DFT results

Calculations on Ni(NH$_3$)$_2$Cl$_2$ (space group C2/m) with HSE06+D3 yield an average volume per atom of 10.3 Å³ per atom.
With r2SCAN+rVV10, we obtain for TiTa4C5 (space group C2/m) an average volume per atom of 10.9 Å³ per atom.
With DFT (r2SCAN), we obtain for Na3Ba2V2Se8 (space group P1) an average volume per atom of 29.5 Å³ per atom.
Calculations on Li$_2$NiTiO$_4$ (space group Imma) with r2SCAN+U yield an average volume per atom of 8.9 Å³ per atom.
Measurements on AuIn2 (Fm-3m) find a volume of 22.91 Å³/atom (diffraction). Calculations on AuIn$_2$ (space group P6$_3$/mmc) with DFT-PBE yield an average volume per atom of 26.7 Å³ per atom.
In experiments on BiSI (Pnma), the volume is 29.62 Å³/atom (diffraction). With r2SCAN+rVV10, we obtain for demicheleite-(I) (BiSI) (space group Pnma) an average volume per atom of 33.7 Å³ per atom.
With DFT-PBE, we obtain for EuBeO2 (space group Cmce) an average volume per atom of 11.6 Å³ per atom.
With DFT (r2SCAN), we obtain for Rb$_3$Pd$_2$PtF$_9$ (space group P-3m1) an average volume per atom of 16.1 Å³ per atom.